Po₃SeS₅ (space group P1) | optB86b-vdW (remark: doubtful: it includes the strain energy of another functional's geometry) | formation energy -0.1 eV atom⁻¹
As₃PTe₆ (space group Pm) | rVV10 | Voigt–Reuss–Hill shear modulus 18.72 GPa | E_Hill 46.83 GPa | Hill-averaged Poisson ratio 0.251
vacancy-ordered double perovskite rubidium hexachlorostannate, uniaxial strain ε = -1% along [001] | r2SCAN+D3(BJ) (remark: without LO-TO splitting) | ω_max(Γ) 314 1/cm [measured: Rb2SnCl6 (Fm-3m): highest zone-centre phonon 318 cm⁻¹ (at room temperature, by Raman spectroscopy, on small crystals)]
Al₅As₄Sb (space group Imm2) | DFT-r2SCAN | density ρ 3.835 g/cm³ | average nearest-neighbor distance ⟨dNN⟩ 2.478 Å | unit cell dimension a 4.086 Å | c 5.768 Å | mean distance between the aluminum site and the 4 closest atoms 2.503 Å